Computed values

## W-Mo-Ir-Ag compound WMoIrAg, film, in (001) orientation,, film thickness ~10 Å, plane indexed on the ordered lattice, Nb replacing the outermost Mo atoms
HSE06 hybrid DFT results
density of states within about 0.2 eV of the Fermi level: 0.484 states/eV per atom

## CoNiCu3 (space group R3m)
r2SCAN meta-GGA results
density of states within about 0.2 eV of the Fermi level: 0.552 states/eV per atom
spin polarisation near the Fermi level: -40.90 %
largest spin moment on one atom: 1.924 μB

## MnNi5 (space group Cmmm), (010) surface, 5.2 Å film
PBEsol+DMFT results
largest lasting moment of a d shell in the paramagnet: 3.244 μB
largest instantaneous moment of a d shell: 3.465 μB

## Nb2MoS5Se (space group Cm)
HSE06+D3(BJ) results
density of states within about 0.4 eV of the Fermi level: 0.480 states/eV per atom

## W-Mo-Ni compound W3Mo2Ni (space group Amm2)
DFT (PBEsol) results
density of states within about 0.2 eV of the Fermi level: 0.833 states/eV per atom
shear modulus (Hill average): 93.01 GPa
Young's modulus (Hill average): 251.7 GPa
Poisson's ratio (Hill average): 0.353
longitudinal speed of sound in a polycrystal: 5.221 km/s
transverse speed of sound in a polycrystal: 2.489 km/s

## Pd-Au-Cu-Sn compound PdAuCuSn4 (space group P2/m)
HSE12s results
theoretical band gap: 0.00 eV

## wurtzite AlN (space group P63mc)
DFT-LDA results
theoretical widest gap near the Fermi level: 4.276 eV
theoretical gap between filled and empty levels: 4.276 eV
expt.: band gap 6.2 eV (2H, 300 K)

## Ti4GaSiC2 (space group P-6m2), neutral antisite gallium on the titanium sublattice (site 2 of 2), relative to the pure elements, supercell of 32 atoms
r2SCAN meta-GGA results
formation energy: 3.18 eV

## Ti-Ru-Ni compound TiRu2Ni (space group P4/mmm)
optB86b-vdW results
density of states within about 0.4 eV of the Fermi level: 0.978 states/eV per atom

## La-Pt-Mg-In compound La4Pt4MgIn (space group P4/m)
HSE06 hybrid DFT results
remark: doubtful: it includes the strain energy of another functional's geometry
formation energy: -1.13 eV/atom

## Ta2W3 (space group Fmmm)
mBEEF results
density of states within about 0.4 eV of the Fermi level: 0.553 states/eV per atom

## ScNbO4 (space group Cmmm)
evGW@r²SCAN results
theoretical band gap: 4.21 eV
expt.: ScNbO4 (monoclinic wolframite-type, P2/c): band gap 4.8 eV (powder, UV-vis diffuse reflectance)

## yttrium scandium aluminum nitride (Y2Sc2AlN5) (space group C2/m)
PET-OMAD-S (machine-learned potential) results
volume: 11.9 Å³/atom

## Y6PtZn5 (space group Cmmm)
DFT (PBEsol) results
remark: without LO-TO splitting
highest zone-center phonon: 183 cm-1

## Ag-Cu compound Ag5Cu4 (space group Fmm2), (010) face, 5.9 Å thick film
r2SCAN meta-GGA results
mean distance to the nearest neighbour: 2.572 Å
distance between the film's outermost nuclei: 4.000 Å
shortest distance between two atoms: 2.445 Å

## stannite-type Cu2HgSnSe4, boron replacing tin, 1 in every 4 substituted
HSE06 hybrid DFT results
theoretical widest gap near the Fermi level: 0.489 eV
theoretical gap between filled and empty levels: 0.000 eV
expt.: undoped Cu2HgSnSe4 (stannite, I-42m): band gap 0.17 eV (300 K, direct)

## silver cadmium aluminum oxide (AgCd2AlO4) (space group I-42m)
r2SCAN meta-GGA results
theoretical band gap: 0.28 eV

## chromium gallium carbide (Cr2GaC) (space group R-3m)
DFT (PBEsol) results
elastic constant C12: 93.31 GPa
elastic constant C13: 129.2 GPa
elastic constant C33: 351.9 GPa
elastic constant C44: 46.23 GPa
Poisson's ratio (Hill average): 0.321
longitudinal speed of sound in a polycrystal: 6.393 km/s

## Sc-Pd-Au-Zn compound ScPdAuZn (space group F-43m), (110) face, 13.5 Å thick film
r²SCAN+D3(BJ) results
surface energy: 1.58 J/m2

## CaMg2CdTe2Se2 (space group I4/mmm)
PET-MAD-S 1.6 (machine-learned potential) results
formation energy: -1.22 eV/atom

## AlB2-type YB2(10-11) surface (space group P6/mmm), 11.4 Å thick film
r2SCAN meta-GGA results
density of states within about 0.2 eV of the Fermi level: 0.339 states/eV per atom

## tantalum silicide (TaSi2) (space group P3112), ruthenium replacing tantalum, 1 in every 9 substituted
HSE06 hybrid DFT results
density of states within about 0.4 eV of the Fermi level: 0.209 states/eV per atom

## Ba-Ga compound BaGa3, film, in (10-11) orientation,, thickness of about 7 Å, with substitution of the outermost Ga by Ge
HSE06 hybrid DFT results
theoretical band gap: 0.00 eV

## potassium copper niobium selenide (K2CuNbSe4) (space group Fddd)
DFT-LDA results
remark: doubtful: it includes the strain energy of another functional's geometry
formation energy: -0.92 eV/atom